DFT (PBE) run on BSbO4 (space group P6422) (remark: without LO-TO splitting) finished: ω_max(Γ) = 1035 cm-1
PET-OMat-S (machine-learned potential) run on Ti2VWMn4 (space group R-3m) (remark: without LO-TO splitting) finished: ω_max(Γ) = 293 cm-1
MACE-MPA-0 (machine-learned potential) run on Sc2BiAlO6 (space group R3) (remark: without LO-TO splitting) finished: ω_max(Γ) = 652 cm-1
MACE-MPA-0 (machine-learned potential) run on NaYZr2O6 (space group Amm2) (remark: without LO-TO splitting) finished: ω_max(Γ) = 790 cm-1
SevenNet-0 (machine-learned potential) run on CoNi2Al6 (space group I4/mmm) (remark: without LO-TO splitting) finished: ω_max(Γ) = 310 cm-1
PET-OMat-S (machine-learned potential) run on In2GaAsSb2 (space group Imm2), ε_biax = +2.4% in the (010) plane (remark: without LO-TO splitting) finished: ω_max(Γ) = 195 cm-1
AM05 run on CoBi (space group P63/mmc) (remark: without LO-TO splitting) finished: ω_max(Γ) = 239 cm-1
PET-OMAD-S (machine-learned potential) run on ScInN2 (space group R-3m) (remark: without LO-TO splitting) finished: ω_max(Γ) = 570 cm-1
r2SCAN meta-GGA run on Al2AsSb (space group P4/mmm), at 1 GPa (remark: without LO-TO splitting) finished: ω_max(Γ) = 285 cm-1
DFT (PBE) run on Pt3Te2, sheet, in-plane εxx = εyy = -2% (remark: without LO-TO splitting) finished: ω_max(Γ) = 181 cm-1
PET-OMat-S (machine-learned potential) run on RhAl (space group P-6m2) (remark: without LO-TO splitting) finished: ω_max(Γ) = 349 cm-1
PET-OMat-S (machine-learned potential) run on TlAlSSe (space group R3m), (0001) biaxial strain, ε∥ = +2.25%, ε⊥ = 0 (remark: without LO-TO splitting) finished: ω_max(Γ) = 331 cm-1
PET-OMat-S (machine-learned potential) run on TiMoRu2 (space group P4/mmm) (remark: without LO-TO splitting) finished: ω_max(Γ) = 282 cm-1
DFT (PBE) run on Si2GeSn (space group Pm), ε_biax = +1.5% in the (010) plane (remark: without LO-TO splitting) finished: ω_max(Γ) = 421 cm-1
DFT (PBEsol) run on KBaZrNbO6 (space group F-43m), ε_biax = +1.6% in the (001) plane (remark: without LO-TO splitting) finished: ω_max(Γ) = 811 cm-1
DFT (PBE) run on half-Heusler HfNiSi, at 4 GPa (remark: without LO-TO splitting) finished: ω_max(Γ) = 311 cm-1
r2SCAN meta-GGA run on fluorite-type LaH2 (space group Fm-3m) (remark: without LO-TO splitting) finished: ω_max(Γ) = 962 cm-1
Tersoff (force field) run on open-framework Si (Si24) (space group Cmcm) (remark: without LO-TO splitting) finished: ω_max(Γ) = 558 cm-1 [lab value: Si (Fd-3m): highest zone-centre phonon = 520.9 cm⁻¹ (Raman)]
vdW-DF run on HfZrO4 (space group P-4m2), at 12 GPa (remark: without LO-TO splitting) finished: ω_max(Γ) = 671 cm-1
DFT (PBEsol) run on Pb2CGe (space group P-4m2) (remark: without LO-TO splitting) finished: ω_max(Γ) = 430 cm-1
PET-OMAD-S (machine-learned potential) run on Zn5Se2Te3 (space group R3m) (remark: without LO-TO splitting) finished: ω_max(Γ) = 228 cm-1
DFT (PBEsol) run on h-ScN (remark: without LO-TO splitting) finished: ω_max(Γ) = 502 cm-1 [lab value: ScN (Fm-3m): highest zone-centre phonon = 340.7 cm⁻¹ (film, spectroscopic ellipsometry)]
r2SCAN meta-GGA run on YSc2N3 (space group I4/mmm), ε_biax = +2.4% in the (001) plane (remark: without LO-TO splitting) finished: ω_max(Γ) = 612 cm-1
CHGNet 0.3.0 (machine-learned potential) run on ZrTiO4 (space group I-4m2) (remark: without LO-TO splitting) finished: ω_max(Γ) = 596 cm-1 [lab value: ZrTiO4 (alloy, Pbcn): highest zone-centre phonon = 799 cm⁻¹ (Raman spectroscopy)]
GFN1-xTB (tight binding) run on MoSSe, sheet, in-plane εxx = εyy = +2% (remark: without LO-TO splitting) finished: ω_max(Γ) = 367 cm-1
EAM (force field) run on B2 PtTi (remark: without LO-TO splitting) finished: ω_max(Γ) = 204 cm-1
DFT (PBE) run on CoFeN2 (space group P-4m2), ε_biax = +0.8% in the (001) plane (remark: without LO-TO splitting) finished: ω_max(Γ) = 646 cm-1
GFN1-xTB (tight binding) run on PtMoS4 (space group P-6m2) (remark: doubtful: it relaxed to a cell whose proportions differ from the given one's by over 8%; without LO-TO splitting) finished: ω_max(Γ) = 353 cm-1
Tersoff (force field) run on α-BeO, ε_biax = +0.8% in the (10-10) plane (remark: without LO-TO splitting) finished: ω_max(Γ) = 1181 cm-1 [lab value: unstrained BeO (bromellite, P63mc): highest zone-centre phonon = 1097 cm⁻¹ (Raman)]
PET-OMat-S (machine-learned potential) run on SnSi2Ge3 (space group I-4m2) (remark: without LO-TO splitting) finished: ω_max(Γ) = 370 cm-1
MACE-MPA-0 (machine-learned potential) run on Nb3MoRu5Co3 (space group Pmm2) (remark: without LO-TO splitting) finished: ω_max(Γ) = 214 cm-1
DFT (PBEsol) run on wurtzite GaN (space group P6_3mc), (0001) biaxial strain, ε∥ = +1.5%, ε⊥ = 0 (remark: without LO-TO splitting) finished: ω_max(Γ) = 657 cm-1 [lab value: unstrained GaN (P63mc): highest zone-centre phonon = 692 cm⁻¹ (300 K, inelastic x-ray scattering)]